According to LAK, PtIn4 [Pm-3m] (remark: doubtful: it includes the strain energy of another functional's geometry) has an enthalpy of formation of -0.20 eV per atom.
At the r²SCAN level, Ga4PAs2Sb [I-4] shows an enthalpy of formation of -0.39 eV per atom.
According to r2SCAN+rVV10, TaNbSi2C4 [P3m1] (-1.5% biaxial strain in the (10-10) plane) has a mean density of states in a window of roughly ±0.2 eV centred on E$_{F}$ of 0.330 states/eV per atom.
In the lab, unstrained CuSbS2 (Pnma) shows a volume of 20.69 Å³/atom (diffraction). According to r²SCAN, chalcostibite CuSbS2 [Pnma] (+1% uniaxial strain along [001]) has a volume of 21.1 Å3/atom.
According to LDA, molybdenum tungsten titanium silicide (Mo$_{2}$WTiSi$_{4}$) [Pmm2] has a calculated E$_{g}$ of 0.00 eV.
According to HSE, calcium copper magnesium silicide (CaCuMgSi$_{2}$) [I-4m2] (on the lattice of CaAgMgSi2) has a calculated E$_{g}$ of 0.00 eV.
According to r²SCAN, Ca4ZnCuO6 [C2/m] (remark: doubtful) has a hole effective mass (harmonic mean over directions) of 2.006 mₑ.
At the r²SCAN level, intermetallic Ta$_{3}$Co$_{4}$Rh [Cmmm] shows a mean density of states in a window of roughly ±0.4 eV centred on E$_{F}$ of 0.914 states/eV per atom and a highest Gamma-point phonon wavenumber of the calculated cell of 261.5 cm⁻¹.
According to r²SCAN, intermetallic Hf$_{5}$Cr [P4/mmm] has an enthalpy of formation of 0.12 eV per atom.
According to PBEsol+D3(BJ), BeZnTeSe [Pmc21] has an ε$_{∞}$ (isotropic average) of 7.496 and an orientationally averaged refractive index in the long-wavelength limit of 2.738.
According to TPSS, Ga$_{3}$B$_{2}$As$_{5}$ [Imm2] has a calculated E$_{g}$ of 0.63 eV.
At the rVV10 level, Sc$_{2}$GeSb$_{2}$Te$_{7}$ [P-3m1] (-1% biaxial strain in the (0001) plane) shows a softest optical mode frequency at q = 0 (negative if unstable) of 14.55 cm⁻¹.
According to DD-r2SCANH, C3BrN [P21/m] has a calculated minimum vertical band gap of 6.406 eV.
At the HSE level, intermetallic Sc$_{2}$IrCu [Immm] shows a calculated E$_{g}$ of 0.00 eV.
At the r2SCAN+rVV10 level, nickel palladium silicide (Ni$_{3}$PdSi$_{8}$) [Pm-3m] (remark: doubtful: it includes the strain energy of another functional's geometry) shows an energy of mixing ΔE$_{mix}$ (reference states: NiSi$_{2}$ and PdSi$_{2}$, both in space group Fm-3m) of 17.05 meV per atom.
According to AM05, strontium tin sulfide (SrSn$_{2}$S$_{3}$) [C2/m] has a calculated E$_{g}$ of 0.63 eV.